Calculated properties

AlB3N4 (P-43m) (under uniaxial strain of -1% in the [110] direction) was studied in LMBJ, where its calculated minimum direct band gap equals 5.006 eV.
Within CAM-B3LYP, Cs2K2Cd4AsP3 (Cm) (under 0.5 GPa) is found to have a calculated minimum direct band gap of 3.145 eV.
HfSSe (P3m1) (biaxially strained by -3% in the (0001) plane) was studied in HSE06+D3(BJ), where its calculated minimum direct band gap equals 2.171 eV.
Within PBEsol, Ag2HgBr2I2 (P1) (+1.5% biaxial strain in the (010) plane, other dimensions held) is found to have a calculated minimum direct band gap of 1.103 eV.
CuZnAlSe3 (Cm) was studied in HSE06, where its calculated minimum direct band gap equals 1.762 eV.
high-cristobalite AlPO4 was studied in WC, where its calculated minimum direct band gap equals 5.838 eV.
AlTe (R-3m) was studied in PBE0, where its calculated minimum direct band gap equals 2.894 eV.
Within DD-r²SCANH, KTaAs2 (I-42d) (biaxially strained by +1.6% in the (001) plane) is found to have a calculated minimum direct band gap of 1.210 eV.
In the lab, unstrained Mg0.25Zn0.75Te (alloy, F-43m) shows a band gap of 2.4 eV (UV-vis-NIR transmittance). ordered Mg0.25Zn0.75Te (P-43m) (biaxially strained by +1.5% in the (110) plane) was studied in HSE06, where its calculated minimum direct band gap equals 2.128 eV.
Cs2SrCdBi2 (P-4m2) (keeping the Cs2SrMgBi2 lattice) was studied in HSE06, where its calculated minimum direct band gap equals 0.726 eV.
Y2CN2O2 (P-3m1) was studied in r²SCAN0, where its calculated minimum direct band gap equals 6.114 eV.
BSe (P-3m1) was studied in PBEsol0, where its calculated minimum direct band gap equals 4.593 eV.
Measurements on GaSe (P63/mmc) at ambient pressure find a smallest direct gap of 1.97 eV (powder, diffuse reflectance). Within GW (G0W0 from HSE06), beta-GaSe (P63/mmc) (under 2 GPa) is found to have a calculated minimum direct band gap of 2.446 eV.
Within optB88-vdW, Rb2NaRhF6 (Fm-3m) is found to have a calculated minimum direct band gap of 1.913 eV.
Ba2GaO3Cl (P4/nmm) was studied in sX-LDA, where its calculated minimum direct band gap equals 3.553 eV.
Within WC, CsInCl2 (R-3m) (on the lattice of CsInBr2) is found to have a calculated minimum direct band gap of 3.258 eV.
Within r²SCANh, CaSn2S3 (I4/mmm) (remark: doubtful) is found to have a calculated minimum direct band gap of 0.715 eV.
Within TM, Cd4Hg2STe5 (P3m1) (biaxially strained by +2% in the (0001) plane) (remark: doubtful: the gap is so narrow that the bands may be crossed or inverted) is found to have a calculated minimum direct band gap of 0.119 eV.
Within AM05, BeZnSn2P2As2 (P1) (keeping the BeZnGe2P2As2 lattice) is found to have a calculated minimum direct band gap of 0.760 eV.
Within PBEsol, MgInNO (Pmc21) is found to have a calculated minimum direct band gap of 0.509 eV.
Within M06-SX, InGa3PSb2As (Pmm2) (under uniaxial strain of -1% in the [001] direction) is found to have a calculated minimum direct band gap of 0.594 eV.
Within HISS, In2Al2PAs3 (R3m) (sheared by +3.38% between the [1-100] and [11-20] axes) is found to have a calculated minimum direct band gap of 1.857 eV, an elastic strain energy of 3.943 meV/atom and a τ_shear of 1.523 GPa.
ordered CaS0.5Se0.5 (P4/mmm) (+1.5% (001) biaxial strain, out-of-plane dimension fixed) was studied in r²SCAN0, where its calculated minimum direct band gap equals 4.260 eV.
Within B3LYP, AuCuIn2Te4 (I-42m) is found to have a calculated minimum direct band gap of 0.488 eV.
WSCl4 (P-1) (under 1 GPa) was studied in HISS, where its calculated minimum direct band gap equals 3.120 eV.
Within HSE06, KLaO2 (R3m) is found to have a calculated minimum direct band gap of 5.545 eV.
CdAlSiN3 (P21) (biaxially strained by -1.5% in the (100) plane) was studied in HSE06, where its calculated minimum direct band gap equals 4.247 eV, its elastic strain energy equals 6.195 meV/atom and its mean in-plane stress σ∥ (positive = tensile) equals -5.883 GPa.
ordered Mg0.4Zn0.6Te (I-4m2) ([110] axis strained by +1.5%, remaining dimensions unchanged) was studied in HSE12s, where its calculated minimum direct band gap equals 2.449 eV.
Within DD-PBE0, CdHOBr (P63mc) is found to have a calculated minimum direct band gap of 3.673 eV.
Within HSEsol, CaO2 (Cmcm) (-3% biaxial strain in the (001) plane) is found to have a calculated minimum direct band gap of 5.174 eV.
Experiment gives ZrO2 (tetragonal, P42/nmc) a smallest direct gap of 5.87 eV (film, nanostructure, 5 nm layers in Al2O3 nanolaminate, Al2O3 absorption subtracted, optical transmission and reflection). ZrO2 (P42/nmc) (biaxially strained by -1% in the (100) plane) was studied in evGW0@PBEsol, where its calculated minimum direct band gap equals 6.022 eV.
Within HSE06+D3, AuS (C2/m) (-1.5% biaxial strain in the (100) plane) is found to have a calculated minimum direct band gap of 2.294 eV, an elastic strain energy of 2.848 meV/atom and a mean in-plane stress σ∥ (positive = tensile) of -1.313 GPa.